Ta4WTiC6 (P3m1) by PET-OMAD-S (machine-learned potential) -> volume 11 A^3/atom
TiNb2TaC4 (P2/m), +2.4% (100) biaxial strain by DFT (PBE) -> volume 11 A^3/atom
In2Ga3AlN6 (P3m1) by DFT (PBEsol) -> volume 13 A^3/atom
ordered Si0.5Ge0.5 (Imm2), -2.25% (100) biaxial strain by PET-OMAD-S (machine-learned potential) -> volume 21 A^3/atom
Hf2ZrNbN4 (Pmm2) by MACE-MPA-0 (machine-learned potential) -> volume 12 A^3/atom
MgRuAs2 (R3m) by PET-OMAD-S (machine-learned potential) -> volume 23 A^3/atom
LaGaO3 (Imma) by MACE-MPA-0 (machine-learned potential) -> volume 12 A^3/atom [experiment: LaGaO3 (Pnma): volume 11.78 Å³/atom (diffraction)]
Ag2CuSn (P21/m) by DFT (r2SCAN) -> volume 17 A^3/atom
ordered Sn0.25Si0.75 (P3m1) by DFT (PBE) -> volume 24 A^3/atom
CuPt-ordered InAs0.5Sb0.5, -1.6% (11-20) biaxial strain by PET-OMat-S (machine-learned potential) -> volume 32 A^3/atom
InVC2 (R3m) by DFT (PBE) -> volume 14 A^3/atom
Ag3Sb (Pmm2), -0.8% uniaxial strain along [100] by DFT-LDA -> volume 18 A^3/atom [experiment: unstrained Ag3Sb (Pmm2): volume 18.69 Å³/atom (diffraction)]